{"compound": "RbAu2AsS4", "space_group": "I222", "system": "(001) surface, 8.6 Å film", "method": "PBEsol", "ionisation energy [eV]": 5.60}
{"compound": "Al2Au7Cu", "space_group": "I4/mmm", "method": "r2SCAN", "average volume per atom [Å^3/atom]": 17.5}
{"compound": "Hf3In2PdPt2Zn", "space_group": "Cm", "system": "neutral Pd_Hf (6-fold site), 27 atoms/cell", "method": "r2SCAN", "mean radial shift ⟨Δr⟩ of the defect's first neighbours (negative if inward) [angstrom]": -0.074, "largest atomic shift in the host crystal [angstrom]": 0.448}
{"compound": "Ge3NiY2", "space_group": "P6/mmm", "method": "r2SCAN", "average volume per atom [Å^3/atom]": 19.6}
{"compound": "GaIr2W", "system": "slab model of the (110) surface, ca. 10 Å thick, outermost gallium exchanged for tin", "method": "PBEsol", "computed bandgap energy [eV]": 0.00}
{"compound": "AuCsSSe2", "space_group": "C2/c", "system": "neutral V_Se, 30-atom supercell, referenced to the pure elements", "method": "PBEsol", "formation enthalpy [eV]": 0.23}
{"compound": "Cl3Li2Tl (010)", "space_group": "Immm", "system": "5.1-Å-thick slab", "method": "LDA", "electron affinity (EA) [eV]": 2.86}
{"compound": "Pt2Si2U", "space_group": "Fmmm", "method": "HSE06", "computed highest occupied to lowest unoccupied eigenvalue gap [eV]": 0.000, "maximum local spin moment [μB]": 1.991, "observed": "Pt2Si2U (P4/nmm): ordered moment 1.93 μB (for U, the component along c, beside a modulation of 0.72 μB, at 2.3 K, by neutron diffraction, on a single crystal)"}